First-principles data

| Formula | Space group | Case | Method | Remark | Result | measured |
|---|---|---|---|---|---|---|
| YInO3 | P63cm | - | r²SCAN | - | density 5.97 g/cm³; energy above competing phases 4 meV/atom; cohesive energy 5.87 eV/atom | - |
| aluminum chromium oxide (Al2Cr4O9) | P-3c1, no. 165 | ion: O, by: vacancy, directions: 1 | HSE06 (on a learned potential's structures, which DFT didn't relax again where its forces were small, with any size correction from that potential's own relaxations, and in HSE06's lattice) | here with no correction for the supercell's size | migration barrier for O by vacancies along the easiest path, by HSE06 1.98 eV | - |
| tantalum nickel gallium germanide (Ta6Ni16Ga4Ge3) | I4/mmm, no. 139 | - | r²SCAN | - | energy of formation -0.37 eV per atom | - |
| Mg3GeS4 | Pm-3m, no. 221 | - | r²SCAN+rVV10 | - | shear modulus 55 GPa; Young's modulus 133 GPa | - |
| Ta2CSe | P4/nmm | - | r²SCAN | - | shear modulus 42 GPa; Young's modulus 107 GPa | - |
| calcium niobium oxide (CaNb4O11) | P6_322, no. 182 | - | r²SCAN, with faces that a learned potential relaxed and DFT didn't | - | formation energy of a 5 nm particle, from slabs that a learned potential relaxed and DFT didn't -2.913 eV per atom | - |
| lutetium telluride (LuTe2) | P-3m1, no. 164 | - | vdW-DF-cx | - | energy of formation -0.93 eV per atom | - |
| actinium indium oxide (AcInO3) | Imma, no. 74 | - | r²SCAN | - | density 8.82 g/cm³; energy above competing phases 15 meV/atom; cohesive energy 5.66 eV/atom | - |
| InPO4 | I4_1/amd, no. 141 | (1 0 0) face | r²SCAN | - | surface energy 0.66 J/m² | - |
| intermetallic MoBe12 | I4/mmm, no. 139 | (3 1 0) face | r²SCAN | - | surface energy 2.54 J/m² | - |
| BiGeSe2I | R3m | - | HSE06 | - | calculated least direct gap 1.64 eV | - |
| titanium technetium silicide (TiTc2Si) | Fm-3m, no. 225 | (3 3 1) face | r²SCAN | - | surface energy 2.50 J/m² | - |
| YCu3Al4O12 | Im-3 | - | B3LYP | - | calculated band gap 3.18 eV | - |
| BeGe20Si10N40 | Pm, no. 6 | - | r²SCAN, harmonic | - | lowest optical phonon at Γ (negative if imaginary) by r2SCAN 96 cm⁻¹; highest phonon at Γ without the LO shift by r2SCAN 1051 cm⁻¹; lowest phonon among the waves that double the cell (negative if imaginary) by r2SCAN 47 cm⁻¹; most imaginary phonon (negative, or 0 if there is none) by r2SCAN 0 cm⁻¹; top of the phonon spectrum by r2SCAN 1078 cm⁻¹; mean phonon frequency by r2SCAN 522 cm⁻¹ | - |
| LaIn5(BO3)6 | P-3 | - | r²SCAN | - | net moment 0.00 μB per atom | - |
| Cs2TcO3F3 | P6_3mc, no. 186 | - | r²SCAN+rVV10 | - | depth of the self-trapped hole's level 2.74 eV; hole self-trapping energy 1.00 eV | - |
| W4Si8N16F | P6_3/mmc, no. 194 | - | r²SCAN | - | density 6.50 g/cm³; energy above competing phases 67 meV/atom; cohesive energy 6.18 eV/atom; states at Fermi level 0.09 per eV per atom | - |
| palladium platinum silicide (PdPtSi2) | Pmc2_1, no. 26 | - | r²SCAN | - | volume 14.9 Å³ per atom | - |
| CsZr12Ge12Sb8Te4 | Fmmm, no. 69 | - | r²SCAN+rVV10 | - | energy of formation -0.75 eV per atom | - |
| L21 Co2ZrAl | - | - | r²SCAN | - | density 6.97 g/cm³; energy above competing phases -85 meV/atom; cohesive energy 5.18 eV/atom; states at Fermi level 0.24 per eV per atom | - |
| NiPtGeSi | P21/m | (001) surface, slab: large | r²SCAN | - | adsorption energy of H2O by r2SCAN -0.41 eV; adsorption energy of NH3 by r2SCAN -0.70 eV; adsorption energy of H2O less that of NH3 by r2SCAN 0.30 eV | - |
| AuVO3 | Imma | - | r²SCAN | - | density 5.86 g/cm³; energy above competing phases 82 meV/atom; cohesive energy 5.00 eV/atom | - |
| tantalum beryllium silicide (Ta3Be2Si) | Cmcm, no. 63 | (1 1 2) face | r²SCAN | - | surface energy 3.23 J/m² | - |
| tantalum niobium oxide (TaNb29O31) | P4, no. 75 | (0 0 1) face | r²SCAN | - | surface energy 1.49 J/m² | - |
| antifluorite Be2C | - | - | r²SCAN+rVV10 | - | volume 6.7 Å³ per atom | volume = 6.77 Å³/atom (diffraction) |
| intermetallic Cu5Pb2Sn4 | P-3m1, no. 164 | - | r²SCAN+rVV10 | - | volume 20.2 Å³ per atom | - |
| La2LuMgSi2O9F | P1, no. 1 | - | r²SCAN | - | net moment 0.00 μB per atom | - |
| Hf18Si11N31 | P-62m, no. 189 | - | r²SCAN | - | volume 11.9 Å³ per atom | - |
| AlBO3 | P2_1/c, no. 14 | - | r²SCAN | - | volume 7.7 Å³ per atom | AlBO3 (R-3c): volume = 7.91 Å³/atom (diffraction) |
| KNa7Ba4Mg4(PO4)8 | P1, no. 1 | - | r²SCAN | - | bulk modulus 87 GPa | - |
| potassium lithium cerium oxide (KLiCe2O5) | I4/mcm, no. 140 | (1 0 2) face | r²SCAN | - | surface energy 0.71 J/m² | - |
| PbCuZn7Co15S32 | R3m, no. 160 | - | r²SCAN | - | bulk modulus 112 GPa | - |